Computed values

formula; symmetry; case; observed; functional; remark; result
LiSbS2; P-3m1, trigonal; -; -; B3LYP; -; computed electronic band gap 2.12 eV
GdB6; Pm-3m, cubic; cell parameters taken from LaB6; -; DFT-PBE; -; net magnetization 0.97 Bohr magnetons per atom
HfZr; P-6m2, hexagonal; +2% equibiaxial strain in (0001); -; DFT-r2SCAN; -; "DOS within ~0.2 eV of E_F 0.743 states/eV per atom; average Fermi velocity 3.827 10⁵ m/s"
Hf2Ag; I4/mmm, tetragonal; -; -; DFT (LDA); -; "DOS within ~0.2 eV of E_F 0.411 states/eV per atom; average Fermi velocity 4.998 10⁵ m/s"
Hf2SnSe6; P-3m1, trigonal; -; -; PBE+D3(BJ); -; "D_calc 7.060 g cm⁻³; average nearest-neighbor distance 2.687 angstrom; length of lattice vector a 3.756 angstrom; unit cell dimension c 18.28 angstrom; average Sn-site bond length (6 nearest neighbors) 2.706 angstrom"
SiO2; Fddd; +1% uniaxial strain along [100]; -; DFT-PBE; -; "m_h* (harmonic average over directions) 2.323 mₑ; energy relative to the unstrained structure 0.521 meV/atom; uniaxial normal stress (compression negative) 1.084 GPa"
BiFeTa2O8; Cm, monoclinic; under uniaxial strain of -1% in the [010] direction; -; DFT-PBEsol; -; "highest spin moment of any atom 3.971 μ_B; energy relative to the unstrained structure 1.161 meV/atom; uniaxial normal stress (compression negative) -2.765 GPa"
Ga3ScAl2N6; P31m, trigonal; -; -; PET-OMat-S (machine-learned potential); -; formation energy from the elements -1.01 eV/atom
monoclinic ZrO2; -; -; smallest direct gap = 5.3 eV (monoclinic, electron energy loss spectroscopy); DFT-PBE; -; computed lowest direct band-gap energy E_dir 3.700 eV
stannite-type Cu2CdSnSe4; -; -; band gap = 0.89 eV; DFT-HSE06; -; computed electronic band gap 0.63 eV
Ti2Nb3WN6; P3m1; -; -; DFT-PBE; -; computed electronic band gap 0.00 eV
Ag2TaNbO6; R-3; -; -; DFT-PBEsol; -; m_h* (harmonic average over directions) 1.708 mₑ
CdSnSeTe; P3m1; -; -; PET-MAD-S 1.6 (machine-learned potential); -; bulk modulus K 32 GPa
Ba3LaSi8; Cmmm; -; -; DFT-PBEsol; -; DOS within ~0.4 eV of E_F 0.528 states/eV per atom
In2TeSe; -; 2D form, uniaxial strain of -1% in the sheet plane, transverse to the shortest primitive vector; -; DFT-HSE06; doubtful; E_vac − E_CBM 3.81 eV
AsAlNSb; P3m1, trigonal; -; -; PET-OMAD-S (machine-learned potential); without LO-TO splitting; top zone-centre optical mode 657 1/cm
PbGeAs2; R3m, rhombohedral; -; -; rev-vdW-DF2; -; computed electronic band gap 0.00 eV
HfTa8AlC6; P-6m2; -; -; MACE-MPA-0 (machine-learned potential); without LO-TO splitting; top zone-centre optical mode 637 1/cm
HgCdTe2; F-43m; -; -; DFT-PBEsol; doubtful: it includes the strain energy of another functional's geometry; formation energy from the elements -0.24 eV/atom
TaNbP2; Imm2, orthorhombic; under uniaxial strain of -1% in the [100] direction; -; DFT-PBE; -; "energy relative to the unstrained structure 1.272 meV/atom; uniaxial normal stress (compression negative) -2.389 GPa"
Sc6GaC2Bi; P4/mmm; -; -; PET-MAD-S 1.6 (machine-learned potential); -; "Voigt–Reuss–Hill shear modulus 71.77 GPa; isotropic Young's modulus in the Voigt–Reuss–Hill (VRH) scheme 172.8 GPa; second-order elastic constant C11 206.7 GPa; second-order elastic constant C12 43.91 GPa; second-order elastic constant C13 40.72 GPa; second-order elastic constant C33 211.6 GPa"
NaHS; P21/m, monoclinic; -; -; DFT (LDA); without LO-TO splitting; top zone-centre optical mode 2375 1/cm
MgAl7; R-3m, rhombohedral; -; -; PET-MAD-S 1.6 (machine-learned potential); without LO-TO splitting; top zone-centre optical mode 344 1/cm
corundum V2O3; R-3c; +1.2% uniaxial strain along [0001]; -; DFT-PBEsol; doubtful; "DOS within ~0.2 eV of E_F 0.307 states/eV per atom; spin polarisation near the Fermi level 5.72 %"
PbGe3Si2N8; Pm, monoclinic; under uniaxial strain of -1.2% in the [010] direction; -; PBE0@PBE; -; computed lowest direct band-gap energy E_dir 3.110 eV
Pb2MgBr6; P-3m1, trigonal; -; -; DFT-PBE; -; "D_calc 5.307 g cm⁻³; average nearest-neighbor distance 2.919 angstrom; length of lattice vector a 5.322 angstrom; unit cell dimension c 11.71 angstrom; average Pb-site bond length (8 nearest neighbors) 3.221 angstrom"
MgZnO2; P-6m2, hexagonal; -1% equibiaxial strain in (10-10); -; DFT-r2SCAN; -; "energy relative to the unstrained structure 1.264 meV/atom; mean biaxial stress (tension positive) -1.794 GPa"
CsLiTaNbO6; R3m, rhombohedral; -; -; DFT-PBEsol; -; "D_calc 6.349 g cm⁻³; average nearest-neighbor distance 2.010 angstrom; length of lattice vector a 5.690 angstrom; unit cell dimension c 14.26 angstrom; average Cs-site bond length (12 nearest neighbors) 2.871 angstrom"
Mo4SeTe7; Pm; +3% biaxial strain in the (001) plane; -; HSE06@PBE; -; computed electronic band gap 0.82 eV
CoPd3Ge2; Amm2, orthorhombic; -; -; RPBE; doubtful: it includes the strain energy of another functional's geometry; formation energy from the elements -0.06 eV/atom
Ti3VWC5; R3m; -; -; GFN1-xTB (tight binding); -; "second-order elastic constant C44 160.1 GPa; Voigt-Reuss-Hill Poisson ratio ν_VRH 0.276; polycrystalline longitudinal sound velocity 7.708 km s⁻¹; v_t (polycrystal) 4.285 km s⁻¹; θ_D from elastic constants 675.6 K"
HfTi3O8; P2/m, monoclinic; -; -; DFT-PBE; -; volume 11.2 A^3/atom